DFT results

PBEsol+DMFT predicts that NiRb2Br4Cl2 (I4/mmm, #139) has a largest lasting moment of a d shell in the paramagnet of 0.000 μB and a largest instantaneous moment of a d shell of 1.131 μB.

DFT-PBEsol predicts that a nanosheet of ordered PbS0.5Te0.25Se0.25 (remark: doubtful) has an electron affinity of 3.16 eV.

PET-MAD-S 1.6 (machine-learned potential) predicts that the (100) surface of TaPd8 (I4/mmm) (12.4 Å film) has a surface energy of 1.90 J/m2.

When CaB2SnO6 (R-3) is measured, the refractive index is 1.66 (at 589 nm, along c, mineral optical data) and the size of the birefringence is 0.118 (nordenskioldine). AK13 gives dolomite-type CaB2SnO6 a mean electronic relative permittivity of 2.925, a long-wavelength refractive index (mean over directions) of 1.710 and a birefringence (extraordinary less ordinary index) of -0.136.

HISS predicts that Sb substituting for Ti in CaTi2O4 (Cmcm) (1 in 12) has a density of states within about 0.4 eV of the Fermi level of 0.078 states/eV per atom.

DFT-r2SCAN predicts that a neutral V_{Zn} center (site 1 of 3) in Zn4AgLa2Ge3 (P-4m2, #115) (pure-element reservoirs, 30-atom supercell) (remark: doubtful) has a formation energy of 0.45 eV.

DFT-PBEsol gives the (11-20) surface of Gd2CCl (R-3m, #166) (3.6 Å thick film) a density of states within about 0.2 eV of the Fermi level of 2.766 states/eV per atom, a spin polarisation near the Fermi level of -54.15 % and a largest spin moment on one atom of 6.825 μB.

PET-OMat-S (machine-learned potential) predicts that delta-Al3FeSi2 (Pbcn, #60) has a formation energy of -0.26 eV/atom.

DFT-HSE06 predicts that GaAl4B7P12 (P3m1, #156) (middle pair) has a lattice constant a of 6.890 Å, a lattice constant c of 17.55 Å and a shortest distance between the two Ga atoms of 4.902 Å.

r²SCAN+D3(BJ) predicts that Si substituting for C (next to 3 Ta and 3 Zr) in Zr2Ta2WC5 (C2/m) (1 in 15) has a substitution energy of 3.49 eV.

HISS gives the (100) surface of GaAg2CaS4 (I-42m, #121) (16.9 Å thick film) (remark: doubtful: it includes the strain energy of another functional's geometry) a surface energy of 0.38 J/m2.

DFT-PBEsol predicts that the (110) surface of Zn3La2Ba (P4/mmm, #123) (5.3 Å thick film) (remark: doubtful) has a density of states within about 0.2 eV of the Fermi level of 1.417 states/eV per atom.